Pt (platinum) (space group Fm3̄m)
functional: GGA-PBE
mean atomic volume: 16 Å^3/atom
experimental value: volume = 15.09 Å³/atom (diffraction)

MgPb4SnS6 (space group P2/m)
functional: PET-OMAD-S (machine-learned potential)
mean atomic volume: 24 Å^3/atom

Ba2SrHfTi2O9 (space group Cmmm)
functional: r²SCAN
mean atomic volume: 13 Å^3/atom

Na₂CdCl₄ (space group Pbam)
functional: GGA-PBEsol
mean atomic volume: 23 Å^3/atom